Computed values

ordered Mg₀.₂Zn₀.₈O in No. 82 was studied in MACE-MPA-0 (machine-learned potential) (remark: without LO-TO splitting), where its maximum zone-center phonon frequency (no LO-TO splitting) equals 507 1/cm.
B2 ScRu in Pm-3m was studied in CHGNet 0.3.0 (machine-learned potential) (remark: without LO-TO splitting), where its maximum zone-center phonon frequency (no LO-TO splitting) equals 96 1/cm.
Within PET-OMAD-S (machine-learned potential), a sheet of ScSbSe2Te (remark: without LO-TO splitting) is found to have a maximum zone-center phonon frequency (no LO-TO splitting) of 256 1/cm.
zinc-blende GaSb in F-43m (-1% biaxial strain in the (001) plane) was studied in PET-MAD-S 1.6+D3(BJ) (machine-learned potential) (remark: without LO-TO splitting), where its maximum zone-center phonon frequency (no LO-TO splitting) equals 230 1/cm. Experiment gives GaSb (F-43m) a highest zone-centre phonon of 226 cm⁻¹ (by Raman scattering, on a bulk sample).
Within PET-OMat-S (machine-learned potential), Mg₅SSe₃Te in No. 44 (remark: without LO-TO splitting) is found to have a maximum zone-center phonon frequency (no LO-TO splitting) of 340 1/cm.
Sc2Se3 in R-3m was studied in PET-OMat-S+D3(BJ) (machine-learned potential) (remark: without LO-TO splitting), where its maximum zone-center phonon frequency (no LO-TO splitting) equals 294 1/cm.
TaNiAl₂ intermetallic in No. 139 was studied in MACE-MPA-0 (machine-learned potential) (remark: doubtful: it relaxed to a cell whose proportions differ from the given one's by over 8%; without LO-TO splitting), where its maximum zone-center phonon frequency (no LO-TO splitting) equals 296 1/cm.
delta-AuSn was studied in DFT (PBEsol) (remark: without LO-TO splitting), where its maximum zone-center phonon frequency (no LO-TO splitting) equals 163 1/cm.
Within PET-OMat-S (machine-learned potential), yttrium indium nitride (YInN₂) in No. 166 (remark: without LO-TO splitting) is found to have a maximum zone-center phonon frequency (no LO-TO splitting) of 523 1/cm.
Within MACE-MPA-0 (machine-learned potential), WPO₅ in No. 129 (remark: without LO-TO splitting) is found to have a maximum zone-center phonon frequency (no LO-TO splitting) of 1043 1/cm.
Within DFT (PBEsol), an isolated sheet of SnSe (stannous selenide) (biaxial strain ε∥ = -1%) (remark: without LO-TO splitting) is found to have a maximum zone-center phonon frequency (no LO-TO splitting) of 195 1/cm.
Ag₃Bi intermetallic in No. 221 was studied in LAK (remark: doubtful: differences from other cells or methods may come from unequal k-meshes, smearings or other settings; without LO-TO splitting), where its maximum zone-center phonon frequency (no LO-TO splitting) equals 106 1/cm.